Simulation summary

| compound | space group | method | average volume per atom [Å³ per atom] | measured |
|---|---|---|---|---|
| CuHgSi2O6 | Imma | DFT (r2SCAN) | 32.4 | - |
| CuBrCl8 | P-1 | DFT (PBE) | 37.9 | - |
| Ba6Nb2O11 | P1 | DFT (PBE) | 18.5 | - |
| Nb3Co5Ga | P63/mcm | DFT (r2SCAN) | 13.5 | - |
| Rb2TaNbO6 | Pmm2 | DFT (r2SCAN) | 16.2 | - |
| UAsTe | I4/mmm | r²SCAN+rVV10 | 25.4 | volume = 24.79 Å³/atom (diffraction) |
| Cs4MgBi2 | R-3m | DFT (r2SCAN) | 59.6 | - |
| ScMnRh2 | Fm-3m | DFT (PBE) | 15.4 | - |
| CaIn2S4 | R-3m | DFT (r2SCAN) | 26.2 | CaIn2S4 (Fd-3m): volume = 22.33 Å³/atom (diffraction) |
| NaFeS2 | P41212 | DFT (r2SCAN) | 22.5 | NaFeS2 (I222): volume = 22.84 Å³/atom (diffraction) |
| ordered Sn0.5Ge0.5S | Pm | optB86b-vdW | 22.3 | - |
| LuWO4Cl | P-1 | DFT (r2SCAN) | 17.0 | - |
| MnNiCuGe | F-43m | DFT (r2SCAN) | 12.5 | - |
| BaHfSb2 | R-3m | hybrid DFT (HSE06) | 32.1 | - |
| NaCaTiF6 | P-31c | DFT (r2SCAN) | 14.0 | - |
| Na(NH3)H | Cc | DFT (r2SCAN) | 10.1 | - |
| spinel cobalt ferrite | Fd-3m | r²SCAN+rVV10 | 10.4 | - |
| Rb2NaHoF6 | I4/m | hybrid DFT (HSE06) | 17.6 | - |
| CuNi3O4 | C2/m | r²SCAN+U | 9.3 | - |
| Mn2CoSi | Pnma | r²SCAN+rVV10 | 11.9 | - |
| YTl | Cmcm | DFT (r2SCAN) | 28.4 | YTl (Pm-3m): volume = 26.39 Å³/atom (diffraction) |
| KPdF3 | Pm-3m | DFT (r2SCAN) | 15.5 | - |
| LiLa3Sb2Te3 | P63/mcm | DFT (PBE) | 29.0 | - |
| Na3VO4 (sodium orthovanadate) | P21/m | DFT (r2SCAN) | 13.4 | - |